DFT-r2SCAN predicts that ZnCrMnO4 (space group No. 15) has a largest spin moment on one atom of 3.740 μB. AM05 gives Ti3CrMo2N6 (space group No. 174) a density of states within about 0.4 eV of the Fermi level of 0.307 states/eV per atom and a largest spin moment on one atom of 0.066 μB. DFT-PBE predicts that Li3MnGe4 (space group No. 2) has a lattice constant a of 5.189 Å, a lattice constant b of 7.022 Å and a lattice constant c of 8.152 Å. DFT-HSE06 gives ordered In0.5Ga0.5S0.25Se0.75 (space group No. 156) (-1% uniaxial strain along [11-20]) a calculated band gap of 1.30 eV. DFT-PBE predicts that CoAl2 (space group No. 139) has an elastic constant C13 of 110.4 GPa, an elastic constant C33 of 202.0 GPa, an elastic constant C44 of 138.5 GPa and a Poisson's ratio (Hill average) of 0.302. Experiment gives unstrained BiAsO4 (I41/a) a volume of 12.58 Å³/atom (diffraction). PET-MAD-S 1.6+D3(BJ) (machine-learned potential) gives BiAsO4 (space group I41/a) (+1% biaxial strain in the (001) plane) a volume of 12.6 Å³/atom. PET-OMAD-S (machine-learned potential) predicts that Li4Cl3Br (space group Cmmm) (-3% uniaxial strain along [100], other dimensions held) (remark: without LO-TO splitting) has a highest zone-center phonon frequency of 419 cm-1. PET-OMAD-S (machine-learned potential) gives Ti3CN2 (space group No. 12) (C2/m order) a transverse speed of sound in a polycrystal of 5.845 km/s and an elastic Debye temperature of 910.8 K. DFT-PBE gives Cd3SeTe2 (space group No. 44) a shear modulus (Hill average) of 13.81 GPa, a Young's modulus (Hill average) of 36.98 GPa, a Poisson's ratio (Hill average) of 0.339, a longitudinal speed of sound in a polycrystal of 3.219 km/s and a transverse speed of sound in a polycrystal of 1.589 km/s. WC predicts that CuPt-ordered InGaP2 (space group R3m) (+1.5% uniaxial strain along [0001]) has a hole mass (harmonic mean over directions) of 0.147 m_e. PBE+D3(BJ) gives InSn (space group P63/mmc) (+1% biaxial strain in the (11-20) plane) a lowest optical phonon at the zone centre (negative if imaginary) of 70.24 cm⁻¹. DFT (LDA) predicts that a 2D sheet of BiSbS3 has an ionization energy of 6.22 eV. PBEsol+D3(BJ)-ATM predicts that HgO (space group P3221) (+1.5% uniaxial strain along [1-100]) has an energy relative to the unstrained cell of 0.451 meV/atom and a uniaxial stress, positive in tension of 0.596 GPa. DFT-PBEsol gives ordered Cd0.25Mg0.75S0.625Se0.375 (space group No. 156) a formation energy of -1.15 eV/atom. DFT-r2SCAN gives ordered PtRuGe0.5Si1.5 (space group No. 6) (+3% biaxial strain in the (001) plane, other dimensions held) (remark: doubtful) a density of states within about 0.2 eV of the Fermi level of 0.103 states/eV per atom. DFT-r2SCAN gives ordered Fe3Ge0.5Si0.5 (space group No. 123) (+2% biaxial strain in the (001) plane) a net magnetic moment of 1.91 μB/atom.